ordered Sn0.75Si0.25O2 (space group R-3, no. 148) was studied in GGA-PBEsol, where its lowest optical phonon at the zone centre (negative if imaginary) equals 90.16 cm⁻¹, its mean electronic relative permittivity equals 5.220 and its long-wavelength refractive index (mean over directions) equals 2.285.
aluminum nitride (space group P6_3/mmc, no. 194) (started as NiAs type) was studied in rSCAN, where its energy relative to the wurtzite structure equals 345.9 meV/atom.
Within r²SCAN, bcc vanadium is found to have a volume of 13.3 Å³/atom. In experiments on V (Im-3m), the volume is 13.86 Å³/atom (diffraction).
Within optB88-vdW, InScO3 (space group R32, no. 155) (at 6 GPa) is found to have a calculated band gap of 3.11 eV.
GeBi2Te4 (space group R-3m, no. 166) (+2% biaxial strain in the (0001) plane, other dimensions held) was studied in rev-vdW-DF2, where its mean distance to the nearest neighbour equals 3.078 Å, its shortest distance from Bi to its first shell of neighbours equals 3.097 Å and its longest distance from Bi to its first shell of neighbours equals 3.300 Å.
NbTi4Zr2N7 (space group R-3m, no. 166) (+1.5% biaxial strain in the (0001) plane) was studied in r2SCAN+rVV10, where its volume equals 10.6 Å³/atom.
Within PW91, Ni3PtGeSi3 (space group Pm, no. 6) is found to have a density of states within about 0.2 eV of the Fermi level of 0.311 states/eV per atom.
Within MACE-MPA-0 (machine-learned potential), GeTaCSn (space group Pmm2, no. 25) (remark: doubtful: it relaxed to a cell whose proportions differ from the given one's by over 8%) is found to have a lowest optical phonon at the zone centre (negative if imaginary) of 40.17 cm⁻¹.
Mo2WC3 (space group P-6m2, no. 187) (at 3 GPa) was studied in r²SCAN, where its lowest optical phonon at the zone centre (negative if imaginary) equals 169.2 cm⁻¹.
Within GGA-PBEsol, BaLi4N2 (space group I4_1/amd, no. 141) (+0.5% biaxial strain in the (110) plane) is found to have a volume of 14.8 Å³/atom.
Within GGA-PBEsol, Al3ScO6 (space group Cm, no. 8) is found to have a hole mass (harmonic mean over directions) of 2.323 m_e.
ordered Sn0.5Ge1.5SiN4 (space group Pm, no. 6) (+1% biaxial strain in the (010) plane, other dimensions held) was studied in GGA-PBE, where its mean distance to the nearest neighbour equals 1.821 Å, its shortest distance from Ge to its first shell of neighbours equals 1.859 Å and its longest distance from Ge to its first shell of neighbours equals 1.903 Å.
2H-gallium antimonide was studied in GGA-PBEsol (remark: doubtful), where its elastic constant C44 equals 22.93 GPa, its Poisson's ratio (Hill average) equals 0.268, its Vickers hardness (empirical estimate) equals 4.131 GPa, its longitudinal speed of sound in a polycrystal equals 3.973 km/s, its transverse speed of sound in a polycrystal equals 2.237 km/s and its elastic Debye temperature equals 240.9 K. When GaSb (F-43m) is measured, the longitudinal speed of sound is 4.26 km/s (298 K) and the transverse speed of sound is 2.52 km/s. When GaSb (sphalerite, F-43m) is measured, the Knoop hardness is 4.48 GPa (varies by 0.27 GPa with indenter orientation). When GaSb (zincblende, F-43m) is measured, the Poisson's ratio is 0.31 and the Debye temperature is 269 K (calorimetric, low-temperature limit).
ordered NbAs0.5P0.5 (space group Imm2, no. 44) (-0.75% biaxial strain in the (001) plane) was studied in GGA-PBEsol, where its volume equals 16.2 Å³/atom.
Within PBE+D3, ordered Au2Sb0.25As0.75 (space group Amm2, no. 38) (remark: doubtful: it includes the strain energy of another functional's geometry) is found to have a formation energy of 0.20 eV/atom.
HfSiO4 (space group Cmmm) was studied in GGA-PBEsol (remark: without LO-TO splitting), where its highest zone-center phonon frequency equals 853 cm-1. In the lab, HfSiO4 (I41/amd) shows a highest zone-centre phonon of 1022 cm⁻¹ (powder, Raman spectroscopy).
Zr2Br5Cl3 (space group P1) (-1.2% biaxial strain in the (010) plane) was studied in PBE+D3(BJ), where its lattice constant a equals 6.292 Å, its lattice constant b equals 6.523 Å, its lattice constant c equals 7.669 Å, its density equals 3.782 g/cm³, its mean distance to the nearest neighbour equals 2.487 Å and its shortest distance from Cl to its first shell of neighbours equals 2.331 Å.
Within HSE06@PBE, tin niobate (space group R3, no. 146) is found to have a calculated smallest direct gap of 3.692 eV.
PdCo2Fe3 (space group P-3m1, no. 164) was studied in r²SCAN (remark: doubtful: it includes the strain energy of another functional's geometry), where its formation energy equals -0.08 eV/atom.
AlBN2 (space group Pmm2) (at 3 GPa) was studied in rev-vdW-DF2, where its calculated smallest direct gap equals 2.461 eV.
half-Heusler TiCoAs (space group F-43m) (at 2.5 GPa) was studied in GW (G₀W₀@PBE), where its calculated smallest direct gap equals 2.209 eV.
Within SCAN, CuAu-ordered GaSb0.5As0.5 (+1.6% biaxial strain in the (110) plane, other dimensions held) is found to have an energy relative to the unstrained cell of 6.791 meV/atom and a mean in-plane stress, positive in tension of 2.074 GPa.
Within GGA-PBEsol, AlInScN3 (space group P3m1, no. 156) (P3m1 order with 25% unlike pairs) is found to have a volume of 10.7 Å³/atom.
rhombohedral molybdenum disulfide (+1.5% shear strain between [0001] and [11-20]) was studied in PBE+D3(BJ) (remark: without LO-TO splitting), where its highest zone-center phonon frequency equals 463 cm-1. Experimentally, unstrained MoS2 (P63/mmc) has a highest zone-centre phonon of 470 cm⁻¹ (300 K, infrared reflectivity).